According to HISS, the GaAl₂P₃(110) surface (C222₁, #20) (film 10.4 angstroms in thickness) has a calculated bandgap energy of 1.7 eV.

At the PBEsol+DMFT level, TaTi2WMo2 (P4/mmm) shows a calculated bandgap energy of 0.0 eV.

According to HSE06, La4PtSeTe2 (Imma) has a calculated bandgap energy of 0.0 eV.

At the HSE06 level, HfTa₂Co₄Ge₂Si₂ (Immm, #71) shows a calculated bandgap energy of 0.0 eV.

At the HSE06 level, CaCO3-IIIb (P-1) shows a calculated bandgap energy of 7.0 eV.

According to HSE06, Ba3Mg5ZnSb6 (P31m) has a calculated bandgap energy of 1.3 eV.

According to HSE06, the (100) surface of SrTiO3 (P21/m) (5.4 Å film) has a calculated bandgap energy of 4.6 eV. Experimentally, bulk SrTiO3 (cubic perovskite, Pm-3m) has a band gap of 3.2 eV.

According to HSE12s, La₄AlSbS₂ (P2/m, #10) has a calculated bandgap energy of 0.0 eV.

At the WC level, the InAlPAs(010) surface (Cm, #8) (film 8.2 angstroms in thickness) shows a calculated bandgap energy of 1.3 eV.

According to PBEsol, the Ti₄Ru(11-20) surface (R-3m, #166) (film 4.4 angstroms in thickness) has a calculated bandgap energy of 0.0 eV.

At the r2SCAN+D4 level, the (11-20) surface of Ac2S2Te (P-3m1) (4.8 Å film) shows a calculated bandgap energy of 2.5 eV.

At the HSE06 level, Ca₂Zn₇Cu₅Ge₄ (Fmm2, #42) shows a calculated bandgap energy of 0.0 eV.

At the HSE06 level, SrBiO3 (R3) shows a calculated bandgap energy of 3.0 eV.

At the rev-vdW-DF2 level, SnGe₃Te₄ (Cmc2₁, #36) (remark: doubtful: the gap is so narrow that the bands may be crossed or inverted) shows a calculated bandgap energy of 0.1 eV.

According to PBEsol, Ru₂Ta₂C₃ (P-1, #2) has a calculated bandgap energy of 0.0 eV.

According to r²SCAN, the MgZr₂(10-11) surface (C2/m, #12) (film 8.2 angstroms in thickness) has a calculated bandgap energy of 0.0 eV.

At the HSE06@PBE level, the Al₂BP₂As(100) surface (I-4m2, #119) (film 3.6 angstroms in thickness) shows a calculated bandgap energy of 2.5 eV.

At the HSE12s level, a 2D sheet of Ga₂Te₅ (Cmc2₁, #36) (1 monolayer) shows a calculated bandgap energy of 1.5 eV. Experiment gives Ga2Te5 (I4/m) a smallest direct gap of 1.36 eV (film, optical absorption corrected for scattering).

At the HSE06 level, a (110) thin film of Nb₄VC₅ (parent-cubic {321} orientation, thickness of about 9 Å, with replacement of the outermost niobium by molybdenum) shows a calculated bandgap energy of 0.0 eV.

According to r²SCAN, the (010) surface of Sc5Bi (Cmmm) (20.9 Å film) has a calculated bandgap energy of 0.0 eV.

According to HSEsol, the Co₃PtNi₃(0001) surface (P6₃/m, #176) (film 6.1 angstroms in thickness) has a calculated bandgap energy of 0.0 eV.

According to HSE06, the ZnAl₄As₄Se(11-20) surface (R3m, #160) (film 4.0 angstroms in thickness) has a calculated bandgap energy of 2.7 eV.

According to PBEsol, the Y₂NiIn(110) surface (P4/mmm, #123) (film 12.0 angstroms in thickness) has a calculated bandgap energy of 0.0 eV.

At the r²SCAN level, PtPd4Ag4 (I4/mmm) shows a calculated bandgap energy of 0.0 eV.

According to HSE06, the MgSc₂Se(11-20) surface (R-3m, #166) (film 5.4 angstroms in thickness) has a calculated bandgap energy of 0.0 eV.

At the HSE12s level, the (11-20) surface of Na3LaCl6 (R-3) (10.5 Å film) shows a calculated bandgap energy of 5.8 eV.

At the HSEsol level, the Ti₂WCo₃Ge₃(010) surface (Amm2, #38) (film 15.7 angstroms in thickness) shows a calculated bandgap energy of 0.0 eV.

At the LDA level, a (110) thin film of BaCd (thickness of about 9 Å, with substitution of the outermost Ba by Y) shows a calculated bandgap energy of 0.0 eV.

At the HSEsol level, a (10-10) thin film of Li₃YAs₂ (slab thickness of about 11 Å, surface indexed in the ordered cell) shows a calculated bandgap energy of 0.6 eV.

At the HSE03 level, Cd5SeTe4 (I-4m2) shows a calculated bandgap energy of 1.2 eV. In experiments on Cd5SeTe4 (alloy, F-43m), the band gap is 1.43 eV (photoluminescence).

According to HSE06, the BaAg₂BiAs(100) surface (P4/nmm, #129) (film 9.4 angstroms in thickness) has a calculated bandgap energy of 0.0 eV.

According to HISS, the Ba₃Sr₃Mg₂(100) surface (Immm, #71) (film 8.9 angstroms in thickness) has a calculated bandgap energy of 0.0 eV.